compound, space group, system, functional, remark, highest Γ-point phonon frequency [cm^-1], experiment
FeB2, P6/mmm, -, PET-OMat-S (machine-learned potential), without LO-TO splitting, 826, -
SnZnCu2Se3S, "Cm, No. 8", -, DFT-r2SCAN, "doubtful: differences from other cells or methods may come from unequal k-meshes, smearings or other settings; without LO-TO splitting", 309, -
Ca3SnS4, P4/mmm, -, DFT (LDA), without LO-TO splitting, 274, -
SnMn2CdO6, "R3, No. 146", on the lattice of ZnMn2SnO6, DFT-r2SCAN, without LO-TO splitting, 639, -
GaIn3P2Sb2, "Cm, No. 8", -, DFT-r2SCAN, without LO-TO splitting, 320, -
RhMo, "P2/m, No. 10", on the lattice of NbRh, DFT-PBEsol, without LO-TO splitting, 201, -
ScLiSe2, "P-3m1, No. 164", -, DFT-PBEsol, without LO-TO splitting, 373, -
W2CSi, "Pmm2, No. 25", -, PET-MAD-S 1.6 (machine-learned potential), without LO-TO splitting, 607, -
Ca4AsS2Cl, "I4/mmm, No. 139", -, DFT-r2SCAN, without LO-TO splitting, 237, -
NiRhY2, "P4/mmm, No. 123", -, DFT-HSE06, without LO-TO splitting, 208, -
Ga4NP2As, Pmm2, -, DFT-r2SCAN, without LO-TO splitting, 468, -
ZnWN2, P63mc, -, PET-OMat-S (machine-learned potential), without LO-TO splitting, 856, -
AlCuS2, "P6_3/mmc, No. 194", "+2.4% uniaxial strain along [11-20], other dimensions held", DFT-PBEsol, without LO-TO splitting, 486, "unstrained AlCuS2 (I-42d): highest zone-centre phonon 446 cm⁻¹ (single crystal, 300 K, Raman scattering)"
SnZnAu2Te4, "I-4, No. 82", -, DFT-PBEsol, without LO-TO splitting, 175, -
Rb2SeBr4, "I4/mmm, No. 139", -, SevenNet-l3i5 (machine-learned potential), without LO-TO splitting, 170, -
Rh10ScZr, "C2/m, No. 12", -0.75% uniaxial strain along [100], PET-OMAD-S (machine-learned potential), without LO-TO splitting, 259, -
Cd3Zn2Se3STe, Cm, +1% uniaxial strain along [010], Stillinger-Weber (force field), without LO-TO splitting, 403, -
NbTa5, "Cmmm, No. 65", -, HSE12s, without LO-TO splitting, 199, -
AlCu2Pd, "P4/mmm, No. 123", -, DFT-PBEsol, without LO-TO splitting, 284, -
AuRbSe, "Cmcm, No. 63", -, DFT-PBEsol, without LO-TO splitting, 236, -
Mg2STe, "P3m1, No. 156", +2.25% biaxial strain in the (0001) plane, DFT-r2SCAN, without LO-TO splitting, 344, -
B2 PdAl, Pm-3m, "+2.4% biaxial strain in the (001) plane, other dimensions held", HISS, without LO-TO splitting, 204, -
HfTiSi, I4/mmm, -, DFT-HSE06, without LO-TO splitting, 356, -
Pb5Se4Te, "Immm, No. 71", -, PET-OMat-S (machine-learned potential), without LO-TO splitting, 136, -